Computed values

Crystal & Space group & System & Theory & Remark & Result & experiment \\
\hline
Tb$_5$Co$_2$Al & #140 & - & PBE & - & formation enthalpy -0.02 eV/atom & - \\
MoPt & P-6m2 & -3% biaxial strain in the (0001) plane & PET-OMat-S (machine-learned potential) & - & total energy per atom referenced to zero strain 35.79 meV per atom; average in-plane normal stress (+ tensile, − compressive) -13.24 GPa & - \\
MnFe2Ni9 & P4/mmm & +1% biaxial strain in the (001) plane & PBEsol & - & out-of-plane strain ε$_⊥$ for the (001) orientation -1.151 % & - \\
Li$_2$MnCoP$_2$ & #115 & - & PBE & - & bulk modulus 78 GPa & - \\
RuCoAl$_2$ & #225 & -0.8% [111] uniaxial strain & PET-OMat-S (machine-learned potential) & - & V/N 12.6 Å³/atom & - \\
WTiS$_3$Se & #156 & pressurized to 6 GPa & rev-vdW-DF2 & - & a 3.246 Å; c lattice constant 11.32 Å; density ρ 6.538 g cm⁻³; mean NN distance 2.419 Å; shortest S–neighbor distance in the first coordination shell 2.380 Å; first-shell S bond distance (max.) 2.409 Å & - \\
MgTiO$_3$ & #12 & +3% isotropic strain within the (001) plane & rSCAN & - & theoretical energy band gap 3.15 eV & unstrained MgTiO3 (geikielite, R-3): band gap 3.7 eV \\
PbSrRu2O6 & P4mm & - & r²SCAN & - & magnetic moment 0.42 μB/atom & - \\
CoI$_2$ & #12 & - & rVV10 & doubtful: the cell's symmetry or starting geometry may have kept it from a lower structure & shortest Co–neighbor distance in the first coordination shell 2.676 Å; first-shell Co bond distance (max.) 2.846 Å & - \\
Rb$_2$PbSnI$_6$ & #123 & - & revPBE+D3(BJ) & - & formation enthalpy -1.25 eV/atom & - \\
HgSnCl$_4$ & - & isolated sheet & HSE03 & - & theoretical energy band gap 2.61 eV & - \\
Hg$_3$S$_2$Se & #8 & - & PBEsol & - & formation enthalpy -0.17 eV/atom & - \\
InGaPAs & R3m & - & WC & - & theoretical energy band gap 0.26 eV & - \\
β-PbO$_2$ & - & - & PBEsol & - & V/N 14.2 Å³/atom & volume 13.88 Å³/atom (diffraction) \\
GeSn$_2$N$_4$ & #11 & - & PET-OMAD-S+D3(BJ) (machine-learned potential) & without LO-TO splitting & top zone-centre optical mode 843 cm⁻¹ & - \\
ordered In$_{0.5}$Ga$_{0.5}$Se & #160 & at the lattice parameters of InGaS$_2$ & r2SCAN+D3(BJ) & - & theoretical minimum direct band gap 1.519 eV & - \\